Simulation summary

1. PdInSb (space group P4/nmm): PBEsol (remark: doubtful) c-axis Drude plasma frequency 4.578 eV
2. Y2LaGaN (space group P4/mmm): HSE06 (remark: doubtful: it includes the strain energy of another functional's geometry) formation energy from the elements -0.99 eV atom⁻¹
3. TiTa4Mo (space group C2/m), +1.5% uniaxial strain along [100]: PBEsol lowest optical phonon frequency at Γ (imaginary shown as negative) 101.3 cm⁻¹
4. InCoSi (space group P2_1/m), +3% biaxial (010) strain at constant perpendicular cell length: PET-OMat-S (machine-learned potential) ΔE vs. the undeformed cell 21.60 meV per atom, average in-plane stress (tensile positive) 6.645 GPa
5. ZrY2O5 (space group Cmcm): r2SCAN calculated minimum direct energy gap 2.496 eV
6. SnTi6Te2 (space group P-62m): WC net magnetic moment μ 0.14 μ_B/atom
7. CuNiSr2Sb2 (space group P-6m2), (0001) biaxial strain, ε = -2.4%: HSE06 lowest optical phonon frequency at Γ (imaginary shown as negative) 62.45 cm⁻¹
8. ε-Ti2N: OFR2 calculated Eg 0.00 eV
9. PtRh2Pd (space group I-4m2): r2SCAN in-plane ρ0 × λ (⊥ c) 4.448 10⁻¹⁶ Ω m², ρλ product along [001] 6.564 10⁻¹⁶ Ω m²
10. Al4LaY (space group F-43m): PBEsol DOS near EF (about ±0.2 eV) 0.673 states/eV per atom
11. ordered ReS1.5Te0.5 (space group Pm): optPBE-vdW formation energy from the elements -0.32 eV atom⁻¹
12. Al2ZnAgSr (space group Imm2): r2SCAN DOS near EF (about ±0.2 eV) 0.470 states/eV per atom, free-carrier plasma energy averaged over all directions 5.639 eV, direction-averaged ρλ 12.46 10⁻¹⁶ Ω m²
13. NbGaO4 (space group F-43m): PBEsol calculated minimum direct energy gap 5.121 eV
14. BiInTe2 (space group R3m): vdW-DF2 volume 41.4 Å³ per atom
15. NbScP2 (space group R3m): PBEsol bulk modulus B0 144 GPa
16. Al3Co4W (space group I4/mmm): PBEsol net magnetic moment μ 0.36 μ_B/atom
17. AgSc2Si2 (space group P4/mbm): r2SCAN calculated Eg 0.00 eV
18. RbCaCO3F (space group P-6m2): LDA volume 14.0 Å³ per atom; vs experimental value: RbCaCO3F (P-62m): volume 15.51 Å³/atom (293 K, diffraction)
19. K3ZnF6 (space group P-1): PBEsol a 5.982 angstrom, cell parameter along the b axis 6.051 angstrom, c lattice constant 6.212 angstrom, calculated density 3.014 g/cc, average nearest-neighbor distance ⟨dNN⟩ 2.146 angstrom
20. MgLaPtAu (space group R3m): r2SCAN a 4.589 angstrom, c lattice constant 14.75 angstrom, calculated density 10.28 g/cc, average nearest-neighbor distance ⟨dNN⟩ 2.835 angstrom
21. HfCuPd3Zn (space group R3m): PBEsol formation energy from the elements -0.40 eV atom⁻¹
22. Co4RhNb (space group F-43m): PET-OMat-S (machine-learned potential) lowest optical phonon frequency at Γ (imaginary shown as negative) 104.4 cm⁻¹
23. ordered Mg0.125Hg0.25Zn0.625Te (space group P3m1): HSE06 calculated minimum direct energy gap 1.157 eV
24. β-Ga2Se3 (space group Cc): optB88-vdW volume 25.4 Å³ per atom; vs experimental value: volume 24.56 Å³/atom (diffraction)